First-principles data

## C6 Nb1 Ta2 V3 in P-3m1
DFT-PBEsol results
density of states N(E) averaged over approximately E_F ± 0.4 eV: 0.426 states/eV per atom
modulus of rigidity (Hill average): 226.3 GPa
E_Hill: 550.6 GPa
C11: 610.7 GPa
C12: 172.4 GPa
C13: 191.0 GPa

## C2 Ge2 Pb3 Sn1 in Pmm2
hybrid DFT (HSE06) results
volume: 23.9 Å³/atom

## VCo in Cmmm
r2SCAN+rVV10 results
density of states N(E) averaged over approximately E_F ± 0.4 eV: 1.110 states/eV per atom

## Co1 Ge1 W1 in P6₃mc, at the lattice parameters of NbCoGe
hybrid DFT (HSE06) results
calculated VBM–CBM gap: 0.00 eV

## Co1 Dy1 Si3 in I4mm, at the lattice parameters of DyIrSi₃
HSE12s results
net magnetization: 0.97 μB/atom

## CdBe3Se3Te in R3m
hybrid DFT (HSE06) results
formation enthalpy: -0.69 eV/atom

## BeHgS2 in P-4m2
PET-MAD-S 1.6+D3(BJ) (machine-learned potential) results
remark: without LO-TO splitting
ω_max(Γ): 555 cm⁻¹

## 1T-TaTe2 in P-3m1
sX-LDA results
calculated VBM–CBM gap: 0.00 eV
experiment: TaTe2 (C2/m): band gap 0 eV (metallic, no gap)